DFT results

InPS3Se [P1]
functional: DFT (PBEsol)
volume per atom: 24.7 Å³ per atom

TiCo2Al5 [P2/m, monoclinic]
functional: MACE-MPA-0 (machine-learned potential)
volume per atom: 13.9 Å³ per atom

Pb3CdSe4 [Amm2, orthorhombic], at p = 4 GPa
functional: rev-vdW-DF2
strong-absorption onset (α = 10 μm⁻¹): 1.366 eV
spectral reflectance at 589 nm: 52.54 %
RI at 193 nm: 1.023
k (193 nm): 1.892

C2As2F12N2Te4 [P21/c, monoclinic], at p = 0.5 GPa
functional: HSE06+D3
longest N bond length in the first coordination shell: 1.153 angstrom
change in cell volume: -3.584 %

CsKInBi [R3m, rhombohedral], at p = 1.5 GPa
functional: HSE06 hybrid DFT
lattice parameter a: 5.199 angstrom
lattice constant c: 20.73 angstrom
ρ: 5.089 g/cm3
mean distance to the closest neighbouring atom: 3.351 angstrom
smallest first-neighbour distance of cesium: 3.579 angstrom
longest Cs bond length in the first coordination shell: 3.805 angstrom

K2Li4SbAs [Pmm2, orthorhombic], +2.25% (001) biaxial strain, out-of-plane dimension fixed
functional: PBEsol+D3(BJ)
strain energy per atom: 4.537 meV atom⁻¹
mean in-plane stress (negative in compression): 1.419 GPa

strontium titanate [I4/m, tetragonal], (001) biaxial strain, ε = +2%
functional: LAK
calculated direct band gap: 3.229 eV
measured: unstrained SrTiO3 (cubic perovskite, Pm-3m): smallest direct gap = 3.77 eV (single crystal, 300 K, spectroscopic ellipsometry)

InGa7Te3Se5 [P3m1, trigonal], (0001) biaxial strain, ε = -3%
functional: mTASK
calculated direct band gap: 1.217 eV